Simulation summary

TiZr<sub>2</sub>HfN<sub>4</sub> [Pmm2], -1.5% uniaxial strain along [100] | DFT-PBE | mean atomic volume 11.4 Å^3/atom
MoWS<sub>2</sub>Se<sub>2</sub> [P3m1], +2% uniaxial strain along [11-20] | DFT (LDA) (remark: doubtful) | electron effective mass 0.54 m₀
Sn<sub>2</sub>SbCl [P-6m2] | DFT-PBEsol | single-crystal elastic constant C44 19.70 GPa | Poisson's ratio from the Hill-averaged bulk and shear moduli 0.359 | longitudinal wave velocity of the polycrystalline aggregate 3.204 km s⁻¹ | polycrystalline transverse sound velocity 1.504 km s⁻¹ | elastic Debye temperature θ<sub>D</sub> 163.3 K
Ta<sub>2</sub>ZrC<sub>3</sub> [C2/m] | SCAN (remark: doubtful: it includes the strain energy of another functional's geometry) | E − E(Immm ordering) -11.86 meV atom⁻¹
Zr<sub>2</sub>PbBaO<sub>6</sub> [Amm2] | BLYP | electron effective mass 0.74 m₀
ZnHg<sub>2</sub>Te<sub>3</sub> [C2], +2% biaxial strain in the (100) plane | DFT-PBEsol | a-axis lattice constant 7.322 Å | unit-cell parameter b 4.663 Å | unit-cell edge length c 10.24 Å | ρ 8.082 g cm⁻³ | mean nearest-neighbour distance 2.682 Å | minimum first-shell coordination distance d<sub>min</sub> of Te 2.644 Å
K3LiCr2O8 [P-3m1] | SevenNet-0 (machine-learned potential) | mean atomic volume 15.7 Å^3/atom
rutile GeO2 [P42/mnm], +1.6% uniaxial strain along [100], other dimensions held | DFT (LDA) | strain energy 2.138 meV atom⁻¹ | σ (uniaxial, tension positive) 4.735 GPa
Ga<sub>3</sub>In<sub>3</sub>As<sub>5</sub>Sb [Cm] | DFT (LDA) | formation energy per atom -0.22 eV per atom
Al2GaP3 [Cc], +3% biaxial strain in the (001) plane, other dimensions held | DFT-PBEsol | mean nearest-neighbour distance 2.389 Å | minimum first-shell coordination distance d<sub>min</sub> of P 2.386 Å | longest P bond length in the first coordination shell 2.423 Å
MgSr<sub>3</sub>O<sub>4</sub> [P4/mmm], on the lattice of Ca3MgO4 | HSE03 | calculated lowest direct bandgap 4.019 eV
Al<sub>4</sub>InP<sub>5</sub> [R3m], +1% uniaxial strain along [0001] | GFN1-xTB (tight binding) | strain energy 0.793 meV atom⁻¹ | σ (uniaxial, tension positive) 1.127 GPa
AlInN<sub>2</sub> [Pmc2<sub>1</sub>] | DFT-PBE | minimum optical phonon frequency ω<sub>min</sub> at the Γ point (imaginary modes negative) 94.36 1/cm
cassiterite (SnO<sub>2</sub>) | GW (G₀W₀@LDA) | calculated lowest direct bandgap 2.268 eV; vs experimental value: band gap = 3.6 eV (tetragonal)
VS<sub>2</sub> [Pa-3], +1% biaxial strain in the (001) plane | DFT-PBEsol | largest local magnetic moment (spin contribution) 1.425 μ_B | strain energy 2.201 meV atom⁻¹ | mean in-plane normal stress in the tension-positive convention 2.359 GPa
A15 Nb3Pt [Pm-3n], -1.5% biaxial strain in the (111) plane | DFT-r2SCAN | mean atomic volume 17.0 Å^3/atom; vs experimental value: unstrained Nb3Pt (Pm-3n): volume = 17.13 Å³/atom (diffraction)
TaZrHf<sub>2</sub>O<sub>8</sub> [Pmm2] | DFT-PBE | ρ 9.376 g cm⁻³ | mean nearest-neighbour distance 2.065 Å | a-axis lattice constant 3.593 Å | unit-cell parameter b 3.597 Å | unit-cell edge length c 10.38 Å | ⟨d⟩ from the Ta site to its 4 NNs 2.047 Å
AlGaBi<sub>2</sub>O<sub>6</sub> [P-6m2] | SevenNet-0+D3(BJ) (machine-learned potential) | minimum optical phonon frequency ω<sub>min</sub> at the Γ point (imaginary modes negative) 57.59 1/cm
TiHfSr<sub>2</sub>O<sub>6</sub> [P4/mmm], at 8 GPa | DFT-PBE | electron effective mass 0.63 m₀
TiHfO<sub>4</sub> [P-42<sub>1</sub>m], -1.6% biaxial strain in the (110) plane | DFT-PBE | strain perpendicular to the (110) plane 0.573 %
Mo<sub>3</sub>WN<sub>4</sub> [P-6m2] | r2SCAN+rVV10 (remark: doubtful: it includes the strain energy of another functional's geometry) | formation energy per atom -0.57 eV per atom
Cr<sub>3</sub>WO<sub>8</sub> [Pm], -1.5% biaxial strain in the (001) plane | DFT-PBE | average DOS within approximately ±0.4 eV of the Fermi level 0.328 states/eV per atom | spin polarization ratio near the Fermi energy 78.85 % | largest local magnetic moment (spin contribution) 2.113 μ_B | strain energy 3.305 meV atom⁻¹ | mean in-plane normal stress in the tension-positive convention -3.258 GPa
2H-MnBaO<sub>3</sub> [P6<sub>3</sub>/mmc], -1.5% biaxial strain in the (0001) plane | MACE-MPA-0 (machine-learned potential) | mean atomic volume 14.1 Å^3/atom; vs experimental value: unstrained MnBaO3 (P63/mmc): volume = 13.54 Å³/atom (diffraction)
PbSe [Pm-3m] | DFT (LDA) | mean atomic volume 24.5 Å^3/atom; vs experimental value: PbSe (Fm-3m): volume = 28.67 Å³/atom (298 K, diffraction)